First-principles data

Q: What does HSEsol give for the point defect P(As) (site 3 of 4) in Ga5As4Sb (Cm) (site fraction 1/12)?
A: The computed widest gap near the Fermi level is 1.020 eV and the computed gap between filled and empty levels is 1.020 eV.

Task: estimate the revPBE result for the (111) surface of Al3Ag (Pm-3m) (7.0 Å film).
Answer: density of states within about 0.2 eV of the Fermi level 0.371 states/eV per atom

Task: estimate the DFT-PBE result for Ti4Si3Ge (Fmmm).
Answer: lattice constant a 7.315 Å, lattice constant b 7.613 Å and lattice constant c 8.638 Å

Q: What does SevenNet-l3i5+D3(BJ) (machine-learned potential) give for CaAl2Si2-type Cd2BaAs2?
A: The volume is 27.2 Å³/atom.

Q: What does DFT-PBEsol give for the (100) surface of Na5Cl3Br2 (C2/m) (4.5 Å thick film)?
A: The electron affinity is 1.88 eV.

Q: What does DFT-PBE give for MoWMgCaO8 (I-4)?
A: The density is 5.273 g/cm³, the mean distance to the nearest neighbour is 1.898 Å, the lattice constant a is 5.152 Å, the lattice constant c is 11.21 Å, the mean distance from Ca to its 8 nearest neighbours is 2.427 Å and the mean distance from Mg to its 8 nearest neighbours is 2.353 Å.

Q: What does DFT (LDA) give for Zn3MgGe4O12 (C2) (remark: doubtful: it includes the strain energy of another functional's geometry)?
A: The energy of mixing from MgGeO3 and ZnGeO3 in the C2/c structure is -0.986 meV/atom.

Q: What does vdW-DF-cx give for the (010) surface of TaTiSi2 (P-6m2) (7.3 Å thick film)?
A: The density of states within about 0.2 eV of the Fermi level is 0.777 states/eV per atom.

Task: estimate the HSE06@PBE result for the (11-20) surface of ZnMgSSe (P3m1) (8.0 Å thick film).
Answer: electron affinity 3.17 eV

Task: estimate the DFT-r2SCAN result for BiSi2NbO8 (I-4m2).
Answer: lattice constant a 6.812 Å, lattice constant c 5.981 Å, density 5.816 g/cm³, mean distance to the nearest neighbour 1.733 Å and shortest distance between two atoms 1.625 Å

Task: estimate the DFT-PBEsol result for a (100) film of Pd2Ni3 (about 7 Å thick ({211} on the underlying cubic axes), with Au for the outermost Pd).
Answer: mean distance to the nearest neighbour 2.490 Å, height between the outermost atoms 6.557 Å and distance from a replaced site to the nearest atom of the rest of the film 2.593 Å

Task: estimate the rev-vdW-DF2 result for Pb3Si2C3 (P3m1).
Answer: computed band gap 0.00 eV

Task: estimate the DFT-r2SCAN result for the (0001) surface of AlVO3 (R-3) (4.5 Å thick film).
Answer: net moment 0.40 μB/atom

Q: What does DFT-PBEsol give for PbCd (P-6m2)?
A: The energy of formation is 0.08 eV/atom.

Task: estimate the DFT-r2SCAN result for Pb substituting for Zr in ZrSe (P63/mmc) (1 in 18) (remark: doubtful: it includes the strain energy of another functional's geometry).
Answer: substitution energy 3.31 eV

Task: estimate the revTPSS result for the (100) surface of Mn2Ba2OSe2F2 (I4/mmm) (4.2 Å thick film).
Answer: net moment 1.11 μB/atom

Task: estimate the HSE06@PBE result for the (11-20) surface of AlGaP2 (R3m) (7.8 Å thick film).
Answer: ionization energy 6.02 eV

Q: What does DFT-PBE give for a (010) surface slab of ZrSi (roughly 8 angstroms thick)?
A: The lattice constant a is 5.318 Å, the lattice constant b is 7.009 Å, the mean distance to the nearest neighbour is 2.557 Å and the height between the outermost atoms is 5.816 Å.

Task: estimate the LAK result for the (100) surface of Zn5S3SeTe (Imm2) (5.9 Å thick film).
Answer: electron affinity 3.44 eV

Q: What does PBE0@PBE give for a two-dimensional (2D) nanosheet of GaInSe2 (R3m) (4-layer-thick film) (remark: doubtful)?
A: The ionization energy is 5.62 eV.

Q: What does DFT-PBEsol give for Te substituting for Br in Cs2IBr (P4/mmm) (1 in 8)?
A: The net spin moment of the cell is 0.998 μB.

Task: estimate the PBE+D3(BJ) result for a two-dimensional (2D) nanosheet of ZrS2 (P6_3/mmc) (layer number N = 1).
Answer: computed smallest direct gap 1.185 eV

Q: What does DFT (LDA) give for AlGaAsSb (R3m) (remark: doubtful)?
A: The mean electron mass is 0.09 m_e.

Task: estimate the MACE-MPA-0 (machine-learned potential) result for In4AgNi (I422).
Answer: energy of formation -0.04 eV/atom

Task: estimate the DFT-PBE result for the point defect Zr(Ta) (site 1 of 2) in Mo2Ta3C5 (C2/m) (site fraction 1/9).
Answer: density of states within about 0.4 eV of the Fermi level 0.353 states/eV per atom

Q: What does DFT-PBEsol give for the neutral point defect Vac(N) (site 1 of 6) in Sc5Y3N8 (Pmm2) (32-site supercell) (remark: doubtful)?
A: The net spin moment of the cell is 0.222 μB and the largest spin moment on one atom is 0.011 μB.

Q: What does PET-OMat-S (machine-learned potential) give for PdNa2As2 (Cmcm)?
A: The volume is 23.3 Å³/atom.

Task: estimate the DFT (LDA) result for the (0001) surface of rhombohedral Bi (R-3m) (3.9 Å film).
Answer: electron affinity 4.44 eV

Q: What does DFT-PBEsol give for the (10-11) surface of TiO2 (P6_222) (3.9 Å thick film)?
A: The surface energy is 0.54 J/m2.
Experiment gives TiO2 (rutile, P42/mnm) a mean surface energy of 2.2 J/m² (surface enthalpy).

Q: What does DFT-HSE06 give for Ni substituting for Zn (site 1 of 4) in MgZnO2 (Cm) (25% Ni)?
A: The net spin moment of the cell is 2 μB and the largest spin moment on one atom is 1.744 μB.

Q: What does DFT (LDA) give for the (100) surface of LiSbF2Br2 (Pmn2_1) (3.9 Å thick film)?
A: The ionization energy is 7.01 eV.

Task: estimate the DFT-r2SCAN result for a sheet of Ge2SSe (P21/m) (1 layer).
Answer: ionization energy 4.77 eV
Experimentally, Ge2SSe (alloy, Pnma) has an ionisation energy of 5.6 eV (XPS).